Simulation summary

compound, space group, case, experiment, theory, remark, result
MgAl2HfO6, R3, -, -, r2SCAN, -, elastic constant C33 298.8 GPa; elastic constant C44 108.2 GPa; Poisson's ratio (Hill average) 0.263; longitudinal speed of sound in a polycrystal 7.592 km/s; transverse speed of sound in a polycrystal 4.308 km/s; elastic Debye temperature 669.5 K
LiAg2Cl3, Fmmm, -, -, HSE06, -, computed band gap 2.74 eV
tetragonal tungsten(VI) oxide, P4/ncc, under uniaxial strain of -1.5% in the [001] direction, unstrained WO3 (P21/c): band gap = 2.7 eV (indirect), TPSSh, doubtful: the cell's symmetry or starting geometry may have kept it from a lower structure, computed band gap 1.33 eV
LaY3Ag2, P4/mmm, "+3.6% strain along [110], no Poisson relaxation", -, BEEF-vdW, -, "density of states within about 0.2 eV of the Fermi level 1.299 states/eV per atom; energy relative to the unstrained cell 8.325 meV/atom; uniaxial stress, positive in tension 2.586 GPa"
CaCo2Sn2, I4/mmm, -, -, r2SCAN, -, lattice constant a 4.203 Å; lattice constant c 11.16 Å; density 6.657 g/cm³; mean distance to the nearest neighbour 2.647 Å
CoNiB, Aem2, (100) in-plane biaxial strain of +0.75%, -, PBEsol, -, lattice constant a 6.916 Å; lattice constant b 4.180 Å; lattice constant c 7.025 Å; density 8.401 g/cm³; mean distance to the nearest neighbour 2.101 Å; shortest distance from B to its first shell of neighbours 2.090 Å
Y2ScInP4, I-4m2, -, -, PBEsol, -, density of states within about 0.2 eV of the Fermi level 0.135 states/eV per atom
BiTe (bismuth monotelluride), Fm-3m, -, volume = 33.85 Å³/atom (diffraction), PBEsol, -, volume 32.6 Å³/atom
Re3Se4Te2, P3m1, under 3 GPa, -, rev-vdW-DF2, -, volume 20.7 Å³/atom
Cd3Zn5S6Te2, P3m1, -, -, r2SCAN, -, electron effective mass 0.16 m_e
CdGaSiN3, Cc, using the ZnGaSiN3 cell parameters, -, HSE06, -, computed band gap 3.56 eV
LiScNbCoCu2Al3, Pm, -, -, r2SCAN, -, density 5.035 g/cm³; mean distance to the nearest neighbour 2.479 Å; lattice constant a 6.207 Å; lattice constant b 3.858 Å; lattice constant c 6.352 Å; β of the conventional cell 116.8 °
CrIrTe, Cmcm, at 4 GPa, -, optB86b-vdW, -, volume 18.8 Å³/atom
SrPdBr6, R-3, -, -, LDA, -, volume 27.8 Å³/atom
Ta2Nb5, I4/mmm, -, -, r2SCAN, -, lattice constant a 3.301 Å; lattice constant c 23.14 Å; density 10.88 g/cm³; mean distance to the nearest neighbour 2.856 Å
Be2ZnSe3, Cc, -, -, PBEsol0, -, computed band gap 4.13 eV
HfGeN2O, Cc, (001) in-plane biaxial strain of -1%, -, PBEsol, -, volume 16.8 Å³/atom
SrHOBr, P63mc, -, -, PBEsol, -, formation energy -2.11 eV/atom
Fe2Ni7, P-62m, -, -, r2SCAN, -, density of states within about 0.2 eV of the Fermi level 0.808 states/eV per atom; spin polarisation near the Fermi level -65.53 %; largest spin moment on one atom 2.974 μB
Pb2CaNP, P4/mmm, -, -, PET-OMat-S (machine-learned potential), -, formation energy 0.01 eV/atom
NaYPo2, R-3m, -, -, TM, -, formation energy -1.10 eV/atom
Y2CoNi4Ge3, P-4m2, -, -, PBEsol+DMFT, -, computed band gap 0.00 eV
In4NAs2Sb, P-4m2, -, -, r2SCAN, -, density 5.931 g/cm³; mean distance to the nearest neighbour 2.524 Å; lattice constant a 4.226 Å; lattice constant c 11.68 Å; mean distance from the N site to its 4 nearest neighbours 2.317 Å
LaMnO3, P4/mbm, -, -, PBEsol, -, magnetic moment 0.71 μB/atom
Pb2Cd2ZnSe5, Cm, -, -, MACE-MPA-0 (machine-learned potential), -, lowest optical phonon at the zone centre (negative if imaginary) 20.81 cm⁻¹
Cs2TaOCl5, I4mm, -, -, evGW0@PBEsol, -, computed smallest direct gap 6.179 eV
LaLuAl2O6, R32, -, -, SCAN, -, hole mass (harmonic mean over directions) 0.975 m_e
Zr2Pt3SSe9, Cm, -, -, HSE06+D3, -, computed smallest direct gap 1.252 eV
Hf2S3Se, -, freestanding sheet, -, r2SCAN, -, electron effective mass 0.42 m_e
V2SiGe, Pmc21, on the lattice of Ti2SiGe, -, PBEsol, -, mean distance to the nearest neighbour 2.527 Å; mean distance from the V site to its 7 nearest neighbours 2.630 Å
D1a WNi4, -, -, -, RPA@r2SCAN, -, formation energy -0.03 eV/atom
ZnV2O6 (zinc metavanadate), C2, -, "optical gap = 2.09 eV (from a Tauc plot for an indirect gap, at an unstated temperature, by diffuse reflectance, on a powder)", DD-r2SCANH, doubtful: the cell's symmetry or starting geometry may have kept it from a lower structure, computed band gap 4.76 eV